Simulation summary

Within SevenNet-l3i5 (machine-learned potential), V2Pt3Zn (P4/mmm, tetragonal) (-1.5% uniaxial strain along [001]) (remark: without LO-TO splitting) is found to have a highest Γ-point phonon frequency of 274 1/cm.

ordered Hg0.5Zn0.5SnSb2 (I-4, tetragonal) was studied in LDA, where its frequency of the lowest Γ-point optical mode (negative values denote imaginary frequencies) equals 34.70 1/cm.

Within r2SCAN, ordered SiSbTe2.5Se0.5 (P1, triclinic) is found to have an average electron effective mass of 0.15 mₑ.

Within PBEsol, Mg3Ta2O8 (R-3m, rhombohedral) is found to have a low-frequency dielectric constant of 8.

HfSi2C3 (Imm2) was studied in PBEsol, where its hole eff. mass (directional harmonic avg.) equals 0.924 mₑ, its Voigt–Reuss–Hill shear modulus equals 68.13 GPa, its E_VRH equals 182.6 GPa, its ν_VRH equals 0.340 and its speed of sound (longitudinal, polycrystalline) equals 6.696 km/s.

Within LDA, ZrS2 (P63mc, hexagonal) (+3% uniaxial strain along [11-20]) (remark: without LO-TO splitting) is found to have a highest Γ-point phonon frequency of 337 1/cm. Experiment gives unstrained ZrS2 (P-3m1) a highest zone-centre phonon of 335 cm⁻¹ (Raman at room temperature).

ordered Sr0.5Ca0.5PbTe0.5S1.5 (Pm, monoclinic) was studied in LC-ωPBE, where its calculated lowest direct band-gap energy E_dir equals 6.451 eV.

Within r²SCAN-L, Pd4CuGaAs (P4/mmm) is found to have a mean atomic volume of 15 Å3/atom.

Mo3S2Se4 (P-3m1) was studied in LAK, where its electronic DOS in a window of about ±0.2 eV centered on the Fermi energy equals 0.370 states/eV per atom.

Within HSE06, ferroelectric LiTaO3 (R3c) (+1.6% biaxial strain in the (10-10) plane, other dimensions held) is found to have a calculated lowest direct band-gap energy E_dir of 5.308 eV. In the lab, unstrained LiTaO3 (R3c) shows a smallest direct gap of 4.9 eV (298 K).

AuAgCl6 (R-3) (-0.5% biaxial strain in the (0001) plane) was studied in HSE06, where its mean atomic volume equals 25 Å3/atom.

Within PET-MAD-S 1.6 (machine-learned potential), AgIn5Se8 (P-42m, tetragonal) is found to have a formation enthalpy of -0.6 eV/atom.

Within r2SCAN, CdMn2ZrO6 (R3, rhombohedral) (remark: without LO-TO splitting) is found to have a highest Γ-point phonon frequency of 618 1/cm.

ZnRuAs (P4/nmm, tetragonal) was studied in PBEsol, where its frequency of the lowest Γ-point optical mode (negative values denote imaginary frequencies) equals 100.0 1/cm, its basal-plane ρ_e-ph at 300 K equals 30.75 μΩ·cm, its 300 K lattice-scattering resistivity along c equals 44.81 μΩ·cm, its EPC constant λ equals 0.583 and its electron MFP at 300 K equals 4.489 nm.

Within SevenNet-l3i5 (machine-learned potential), Sc2TiGa (P4/mmm, tetragonal) (remark: without LO-TO splitting) is found to have a highest Γ-point phonon frequency of 220 1/cm.

Within SevenNet-l3i5 (machine-learned potential), PdAg3N (Pm-3m, cubic) is found to have a mean atomic volume of 16 Å3/atom.

Within r²SCAN+D3(BJ), Mg4AsPN6 (Cm, monoclinic) is found to have a formation enthalpy of -0.9 eV/atom.

Within PBEsol, MgY2SnO6 (R-3, rhombohedral) is found to have a hole eff. mass (directional harmonic avg.) of 1.763 mₑ, a Voigt–Reuss–Hill shear modulus of 63.42 GPa, an E_VRH of 159.8 GPa, a C11 of 245.7 GPa and a C12 of 110.7 GPa.

Y2Se3 (Fddd) was studied in MACE-MPA-0 (machine-learned potential), where its frequency of the lowest Γ-point optical mode (negative values denote imaginary frequencies) equals 41.53 1/cm.

Within optB88-vdW, VIr3 (Pm-3m) (+3% uniaxial strain along [001]) is found to have a frequency of the lowest Γ-point optical mode (negative values denote imaginary frequencies) of 87.92 1/cm.

Zr3Pd5AuAl3 (Imm2, orthorhombic) was studied in PBEsol (remark: doubtful: the cell and its end members may not have kept one structure), where its mixing enthalpy with respect to Fm-3m ZrAu2Al and Fm-3m ZrPd2Al equals -0.422 meV atom⁻¹.

Within PET-OMat-S (machine-learned potential), LuRh2PtB (P4/mmm) is found to have a frequency of the lowest Γ-point optical mode (negative values denote imaginary frequencies) of 85.83 1/cm.

Within HSE06, LiLuTe2 (R-3m, rhombohedral) is found to have a calculated lowest direct band-gap energy E_dir of 3.179 eV and a hole eff. mass (directional harmonic avg.) of 0.321 mₑ.

Within SevenNet-l3i5 (machine-learned potential), Li2SiSe2S (Cc, monoclinic) is found to have an isotropic aggregate V_S of 2.114 km/s and an elastic-constant Debye temperature T_D of 249.3 K.

Co2NiGe2 (R3m) (at 4 GPa) was studied in WC, where its electronic DOS in a window of about ±0.2 eV centered on the Fermi energy equals 0.487 states/eV per atom.

BaCdPt2Al (I-4m2) (on the lattice of BaCdPt2In) was studied in SevenNet-l3i5 (machine-learned potential) (remark: without LO-TO splitting), where its highest Γ-point phonon frequency equals 195 1/cm.

HfAuZn2 (F-43m, cubic) was studied in PET-OMat-S (machine-learned potential), where its formation enthalpy equals -0.3 eV/atom.

Within PBEsol, MnCu2Al Heusler alloy is found to have a frequency of the lowest Γ-point optical mode (negative values denote imaginary frequencies) of 157.6 1/cm.

In5GaN6 (P31m, trigonal) was studied in HSE12+SOC, where its mean atomic volume equals 15 Å3/atom.

Within r2SCAN, MgAl2SnO6 (R3, rhombohedral) is found to have an average electron effective mass of 0.40 mₑ.

TaTiSn2C4 (P3m1) was studied in r2SCAN, where its mean atomic volume equals 15 Å3/atom.

Within HSE06, YRu2GeSi (I4mm, tetragonal) is found to have a K_0 of 156 GPa.